Within SevenNet-l3i5 (machine-learned potential), rhombohedral Ti3O (space group R-3c) is found to have a mean atomic volume of 13.9 Å3/atom. Measurements on Ti3O (P-31c) find a volume of 13.72 Å³/atom (diffraction).